Within r2SCAN+U, hexagonal RhGa2Cu3O6 (P63/mcm, hexagonal) is found to have a volume of 11.2 Å³/atom.

Within HSE06+D3, chalcopyrite AlCuTe2 is found to have a volume of 26.3 Å³/atom.

Within r2SCAN+rVV10, Ba11InSb2As7 (Iba2) is found to have a volume of 35.2 Å³/atom.

Within SCAN, Na3(CN2)(N3) (Pm-3m) is found to have a volume of 13.4 Å³/atom.

YRh3Bi2 (P6/mmm) was studied in rev-vdW-DF2, where its volume equals 21.8 Å³/atom.

Pt2AuIn3Sn3 (P3m1) was studied in r2SCAN+rVV10, where its volume equals 22.4 Å³/atom.

Cs4RbSiBiAs2 (P21/m) was studied in r2SCAN, where its volume equals 42.6 Å³/atom.

Within r2SCAN, monoclinic K7CN2 (C2/m, monoclinic) is found to have a volume of 49.0 Å³/atom.

Co2InP (Pmmn) was studied in r2SCAN, where its volume equals 13.8 Å³/atom.

Within r2SCAN, rhombohedral HfSc2Li2C2O2 (R-3m, rhombohedral) is found to have a volume of 10.8 Å³/atom.

TaNbN2 (P-6m2) was studied in r2SCAN, where its volume equals 10.8 Å³/atom.

Within r2SCAN, monoclinic Tc6MoC (P21, monoclinic) is found to have a volume of 13.4 Å³/atom.

Within r2SCAN+rVV10, rhombohedral Ag3YTe3 (R-3, rhombohedral) is found to have a volume of 27.2 Å³/atom.

triclinic Cs4Te3SeS2 (P1, triclinic) was studied in r2SCAN+rVV10, where its volume equals 38.7 Å³/atom.

Within r2SCAN, trigonal In3Ca9O2 (P-3m1, trigonal) is found to have a volume of 25.7 Å³/atom.

Gd2Cu2O5 (Pbam) was studied in r2SCAN, where its volume equals 11.7 Å³/atom.

Within optB86b-vdW, 2H-TaSe2 is found to have a volume of 22.2 Å³/atom. When it is measured, the volume is 21.58 Å³/atom (diffraction).

matlockite-type PbBrF was studied in r2SCAN, where its volume equals 22.5 Å³/atom. Experiment gives it a volume of 22.10 Å³/atom (diffraction).

Within r2SCAN, cubic TbTeF (P213, cubic) is found to have a volume of 22.5 Å³/atom.

Within r2SCAN+rVV10, LiAgBeSiTe4 (I-4) is found to have a volume of 27.2 Å³/atom.

monoclinic Sn5AuAg2P6 (Cm, monoclinic) was studied in r2SCAN, where its volume equals 23.1 Å³/atom.

Within PBEsol, cubic AlRe2Ti (Fm-3m, cubic) is found to have a volume of 14.4 Å³/atom.

Within r2SCAN, orthorhombic Ta3MgO8 (Immm, orthorhombic) is found to have a volume of 11.5 Å³/atom.

monoclinic Ti3ZnO7 (Cc, monoclinic) was studied in HSE06, where its volume equals 10.2 Å³/atom.